Computed values

r2SCAN meta-GGA run on orthorhombic TaW intermetallic (Cmmm) (remark: without LO-TO splitting) finished: maximum zone-center phonon frequency (no LO-TO splitting) = 195 cm⁻¹
rev-vdW-DF2 run on trigonal niobium bismuth bromide (NbBiBr) (P3m1) finished: E_form = -0.31 eV per atom
r²SCAN0 run on orthorhombic Na2GeO3 (Cmc21) finished: computed band gap Eg = 5.99 eV
AM05 run on orthorhombic cadmium lead selenide (Cd3PbSe4) (Amm2) (remark: without LO-TO splitting) finished: maximum zone-center phonon frequency (no LO-TO splitting) = 179 cm⁻¹
DFT (PBEsol) run on monoclinic yttrium scandium indium nitride (YSc2In3N6) (C2/m) finished: mean atomic volume = 12.3 Å³/atom
r²SCAN+D3(BJ)-ATM run on wurtzite ZnO, [1-100] axis strained uniaxially by +2% finished: mean atomic volume = 11.8 Å³/atom [experiment: unstrained ZnO (P63mc): volume = 11.80 Å³/atom (diffraction)]
MACE-MPA-0 (machine-learned potential) run on tetragonal Pt2RhCu9 intermetallic (P4/mmm) finished: lowest zone-center optical phonon frequency (negative if imaginary) = 69.23 cm⁻¹
PET-OMat-S (machine-learned potential) run on monoclinic ordered In0.5Al0.5P0.5As0.5 (Cc) finished: E_form = -0.39 eV per atom
r2SCAN meta-GGA run on orthorhombic MgMnSeTe (Pmm2) (remark: not the ground state) finished: lowest zone-center optical phonon frequency (negative if imaginary) = 63.62 cm⁻¹
DFT-LDA run on tetragonal ordered InP0.25As0.25Sb0.5 (I-4), +0.75% biaxial strain parallel to (001) finished: mean atomic volume = 29.8 Å³/atom
DFT (PBEsol) run on tetragonal FeMn2CSn (P4/mmm), pressure: 2 GPa finished: electronic DOS in a window of about ±0.2 eV centered on the Fermi energy = 0.919 states/eV per atom, near-EF spin polarization = -11.31 %, maximum site-projected spin moment = 1.222 μ_B
PET-OMat-S (machine-learned potential) run on trigonal Ga5AlAs5Sb (P3m1) finished: C44 = 29.44 GPa
r2SCAN meta-GGA run on cubic KCdWNbO6 (F-43m) finished: electronic DOS in a window of about ±0.2 eV centered on the Fermi energy = 0.285 states/eV per atom
DFT (PBE) run on rhombohedral yttrium aluminum oxide (YAlO3) (R-3c), (0001) plane strained biaxially by +2.25%, remaining dimensions unchanged finished: computed minimum vertical band gap = 4.867 eV
MACE-MPA-0 (machine-learned potential) run on α-Ti (P63/mmc), pressure: 8 GPa finished: mean atomic volume = 16.4 Å³/atom [experiment: Ti (P63/mmc) at ambient pressure: volume = 17.66 Å³/atom (diffraction)]
RPBE run on ordered In0.5Ga0.5S, 2D sheet, under an in-plane biaxial strain of -1% (remark: doubtful) finished: conduction band minimum below the vacuum level = 4.51 eV
HSEsol run on cubic magnesium fluoride (MgF2) (Pa-3) finished: computed band gap Eg = 9.18 eV [experiment: MgF2 (P42/mnm): band gap = 12.4 eV (reflectance)]
rev-vdW-DF2 run on hexagonal HfSeTe (P-6m2), (0001) plane strained biaxially by -1.5%, remaining dimensions unchanged finished: avg. NN distance rNN = 2.786 Å, minimum distance from Hf to its nearest neighbors = 2.704 Å, longest center-to-vertex distance in the Hf coordination polyhedron = 2.868 Å
DFT (PBE) run on CuNbO3 (R3c) (remark: doubtful) finished: avg. NN distance rNN = 1.934 Å
DFT (PBEsol) run on trigonal ordered In0.5Ga0.5N (P3m1) (remark: without LO-TO splitting) finished: maximum zone-center phonon frequency (no LO-TO splitting) = 645 cm⁻¹
r2SCAN meta-GGA run on cubic perovskite BaTiO3, +1.6% biaxial strain parallel to (001) finished: computed minimum vertical band gap = 2.203 eV [experiment: unstrained BaTiO3 (Pm-3m): band gap = 3.41 eV (thermal gap from high-temperature equilibrium conductivity (above 600 C), conductivity minimum vs PO2)]
DFT (PBEsol) run on trigonal lutetium fluoride (LuF3) (P-3c1), [0001] axis strained uniaxially by +2.4% (remark: doubtful) finished: strain energy Es = 3.628 meV per atom
WC run on Ta2Ru2RhCo3 (C2/m) finished: electronic DOS in a window of about ±0.2 eV centered on the Fermi energy = 0.984 states/eV per atom
MACE-MPA-0 (machine-learned potential) run on cubic MgIn4P4O (P-43m) finished: E_form = 0.02 eV per atom
DFT (PBE) run on VMnNiSi (I-4m2), at 16 GPa (remark: doubtful) finished: magnetization M = 0.00 μB/atom
PET-OMAD-S (machine-learned potential) run on tetragonal Na4HgTl3 intermetallic (P-4m2) finished: GH = 8.43 GPa, Hill-averaged Young's modulus = 22.42 GPa, C11 = 41.13 GPa, C12 = 4.03 GPa, C13 = 20.61 GPa, C33 = 24.49 GPa
PW91 run on VCo6Ge3Si3 (P6mm) finished: magnetization M = 0.05 μB/atom
DFT (PBE) run on matlockite-type SrFCl (remark: doubtful) finished: average electron effective mass = 0.58 m_0
MACE-MPA-0 (machine-learned potential) run on trigonal ordered CuAl0.5Ga0.5O2 (P312) finished: GH = 62.78 GPa, Hill-averaged Young's modulus = 165.1 GPa, highest zone-center phonon frequency of the computed cell = 707.4 cm⁻¹, relative energy E_rel (reference: P-3m1 ordering) = 0.641 meV per atom
DFT (PBEsol) run on rhombohedral MnNi intermetallic (R-3m) (remark: doubtful) finished: computed band gap Eg = 0.00 eV [experiment: MnNi (L1_0, P4/mmm): band gap = 0 eV (a metal, no gap)]
r2SCAN meta-GGA run on tetrataenite (FeNi) (remark: doubtful: it includes the strain energy of another functional's geometry) finished: E_form = -0.09 eV per atom
PET-OMAD-S (machine-learned potential) run on tetragonal tin cadmium sulfide (SnCdS2) (P4/mmm), [100] axis strained uniaxially by +3% finished: lowest zone-center optical phonon frequency (negative if imaginary) = 47.00 cm⁻¹